AsO₆Pb₂Ta (space group Amm2, no. 38), +2% axial strain along [001] at fixed cross-section
functional: HSE06@PBE
calculated band gap: 1.72 eV

Cd2HgTe3 (space group I-4m2), -0.8% biaxial strain in the (001) plane
functional: r²SCAN
volume: 35.2 Å³/atom

CdHgSSe (space group P3m1, no. 156)
functional: MACE-MPA-0 (machine-learned potential)
lowest optical phonon at the zone centre (negative if imaginary): 28.66 cm⁻¹

Fe₃Li₂O₈Te (space group P6₃mc, no. 186), under biaxial strain of +4.5% in the (0001) plane
functional: PBEsol
net magnetic moment: 0.99 μB/atom

BaO₂PTa (space group P4/mmm, no. 123)
functional: PBEsol
volume: 16.9 Å³/atom

Mn3Ga (space group P21/m), +1% biaxial strain in the (010) plane
functional: PBE
remark: doubtful: the run may have ended in a false, metastable or unconverged electronic or spin state
density of states within about 0.2 eV of the Fermi level: 0.812 states/eV per atom
largest spin moment on one atom: 2.722 μB
lab value: unstrained Mn3Ga (I4/mmm): ordered moment = 2 μB (powder, for Mn, neutron diffraction)

beryllium dichloride (space group Ibam, no. 72), cell parameters taken from BeBr₂
functional: PBEsol+D3(BJ)+SOC
calculated band gap: 6.12 eV

hafnium zirconium tin selenide HfZrSnSe₆ (space group P3m1, no. 156), under biaxial strain of +2% in the (0001) plane
functional: PBE0@PBE
calculated smallest direct gap: 2.501 eV

titanium monosilicide (space group Cmmm, no. 65), relaxed from orthorhombic Amm2
functional: MACE-MPA-0 (machine-learned potential)
formation energy: -0.54 eV/atom
lab value: TiSi (Pnma): formation enthalpy = -0.853 eV/atom (298 K)

molybdenum iron gallium germanide Mo₃Fe₃GaGe (space group Pm, no. 6)
functional: PBEsol
calculated band gap: 0.00 eV

LaAgO2 (space group P63/mmc)
functional: PBE
volume: 19.7 Å³/atom

ClIn₂PPd₃ (space group R3m, no. 160)
functional: SevenNet-l3i5 (machine-learned potential)
elastic constant C44: 15.15 GPa

rock salt gallium mononitride
functional: r²SCAN
volume: 9.5 Å³/atom
lab value: GaN (P63mc): volume = 11.52 Å³/atom (diffraction)

sodium iron nitride NaFeN (space group P6₃mc, no. 186)
functional: PET-OMat-S+D3(BJ) (machine-learned potential)
remark: without LO-TO splitting
highest zone-center phonon frequency: 632 cm-1

B₂NSb (space group Amm2, no. 38)
functional: PBE+D3(BJ)
density: 4.876 g/cm³
mean distance to the nearest neighbour: 1.632 Å
lattice constant a: 2.842 Å
lattice constant b: 6.483 Å
lattice constant c: 5.819 Å
mean distance from the Sb site to its 3 nearest neighbours: 2.157 Å

As₅Ga₇PSb (space group R3m, no. 160)
functional: PET-OMAD-S (machine-learned potential)
volume: 23.1 Å³/atom

fcc platinum, at a pressure of 4.5 GPa
functional: revTPSS
volume: 14.8 Å³/atom
lab value: Pt (Fm-3m) at ambient pressure: volume = 15.08 Å³/atom (diffraction)

scandium bismuth telluride Sc₂Bi₂Te₃ (space group R-3m, no. 166)
functional: LDA
volume: 29.1 Å³/atom

PtSi (space group Pnma), at 12 GPa
functional: PET-MAD-S 1.6 (machine-learned potential)
volume: 14.2 Å³/atom
lab value: PtSi (Pnma) at ambient pressure: volume = 14.95 Å³/atom (diffraction)

Mo₃S₆Se₂W (space group Cm, no. 8), at a pressure of 3 GPa
functional: PBE+D3(BJ)
remark: doubtful
mean electron effective mass: 0.49 m_e

hafnium niobium titanium carbide Hf₂NbTi₂C₅ (space group R3m, no. 160), under biaxial strain of -1.5% in the (0001) plane
functional: PBE
lattice constant a: 3.135 Å
lattice constant c: 39.14 Å
density: 9.056 g/cm³
mean distance to the nearest neighbour: 2.212 Å
shortest distance from C to its first shell of neighbours: 2.184 Å
longest distance from C to its first shell of neighbours: 2.290 Å

AlB₂P₃ (space group Amm2, no. 38)
functional: rVV10
formation energy: 0.05 eV/atom

tungsten molybdenum selenide WMoSe₄, free-standing 2D crystal, ε_biax = +1% in plane
functional: PBEsol
mean electron effective mass: 0.42 m_e

hafnium niobium nitride Hf₃Nb₅N₈ (space group Fmm2, no. 42), under biaxial strain of +3% in the (001) plane
functional: PBEsol
longest distance from N to its first shell of neighbours: 2.286 Å
strain normal to the (001) plane: -1.812 %